Crystal, Symmetry, Case, Theory, Remark, Result, observed
orthorhombic ordered Ge0.5Si2.5C, Amm2, -, mBEEF, -, average DOS within approximately ±0.2 eV of the Fermi level 0.063 states/eV per atom, -
monoclinic CaOF, C2/m, -, PBEsol, -, enthalpy of formation -3.00 eV/atom, -
9R-BaRuO3, R-3m, -2.4% uniaxial strain along [11-20], r²SCAN+SOC, -, volume per atom 13.6 A^3/atom, unstrained BaRuO3 (R-3m): volume = 13.78 Å³/atom (diffraction)
trigonal cadmium mercury zinc telluride (CdHg3Zn2Te6), P3m1, -, Stillinger-Weber (force field), without LO-TO splitting, highest-frequency Γ mode without LO–TO splitting 264 cm^-1, -
WTe3Se8, R-3m, at 3 GPa, rVV10, -, average DOS within approximately ±0.4 eV of the Fermi level 0.416 states/eV per atom, -
RuNbCN, Amm2, -, HSE06, -, computed band-gap energy 0.00 eV, -
TiZr3S5Se3, P3m1, -, PBEsol, doubtful: it includes the strain energy of another functional's geometry, enthalpy of formation -1.46 eV/atom, -
ThCr2Si2-type SrCo2Si2, -, -, LDA, -, volume per atom 15.6 A^3/atom, -
trigonal scandium yttrium oxide (Sc5YO9), P31m, -, r²SCAN+D3(BJ), -, enthalpy of formation -3.81 eV/atom, -
monoclinic Zr3TeS3Se2, Cm, -, r²SCAN+rVV10, -, mass density 4.713 g/cm³; average nearest-neighbor distance ⟨dNN⟩ 2.614 angstrom; cell length a 14.01 angstrom; cell length b 3.763 angstrom; unit-cell parameter c 9.162 angstrom; cell angle beta (conventional cell) 107.1 °, -
rhombohedral ordered SrSe0.5Te0.5, R-3m, -, HLE16, -, "computed direct gap Eg,dir 3.475 eV", -
orthorhombic ordered Ta0.5Nb1.5Au3, Amm2, -, LDA, -, average DOS within approximately ±0.4 eV of the Fermi level 0.723 states/eV per atom, -
tetragonal intermetallic Pt2CoAl3, P4/mmm, -, r²SCAN, -, average DOS within approximately ±0.2 eV of the Fermi level 0.483 states/eV per atom, -
In5As2Sb3, Imm2, -1.5% biaxial strain in the (001) plane, r²SCAN+D4, -, strain energy 3.169 meV per atom; average in-plane stress (tensile positive) -1.074 GPa, -
AgCu2SiS4, I-42m, -, PET-MAD-S 1.6 (machine-learned potential), -, G_VRH 22.94 GPa; VRH-averaged elastic modulus E 62.38 GPa; elastic constant C11 94.78 GPa; elastic constant C12 68.26 GPa; elastic constant C13 64.24 GPa; elastic constant C33 86.21 GPa, -
IrAsTe, P213, -, TASK, -, computed band-gap energy 1.35 eV, -